Calculated properties

At the DFT-PBEsol level, LiAu₃Al₄Ge (space group No. 44) shows a volume of 18.2 Å³/atom.
According to r²SCANh, K2HgCdSb2 (space group P-4m2) has a volume of 32.1 Å³/atom.
According to DFT-r2SCAN, KPtTl (space group No. 62) has a volume of 26.1 Å³/atom.
At the DFT-r2SCAN level, Ba3CaTi4O12 (space group Amm2) shows a volume of 12.8 Å³/atom.
According to DFT-r2SCAN, Na₂BaSiSe₄ (space group No. 121) has a volume of 26.5 Å³/atom.
According to DFT-r2SCAN, Zn₃BeS₄ (space group No. 25) has a volume of 18.2 Å³/atom.
According to r²SCAN+rVV10, Ba2ZnSe3 (space group Pnma) has a volume of 29.5 Å³/atom.
At the DFT-r2SCAN level, Ga₆Ge₂SiS₃ (space group No. 156) shows a volume of 22.3 Å³/atom.
At the DFT-r2SCAN level, CsSnF5 (space group C2/m) shows a volume of 18.2 Å³/atom.
According to r²SCAN+rVV10, KLiSiF6 (space group P-31c) has a volume of 13.2 Å³/atom.
Experimentally, Ca2SnO4 (Pbam) has a volume of 13.02 Å³/atom (diffraction). At the r²SCAN+rVV10 level, dicalcium stannate (space group No. 55) shows a volume of 12.9 Å³/atom.
According to DFT-r2SCAN, KLi₂ThP₂ (space group No. 164) has a volume of 27.3 Å³/atom.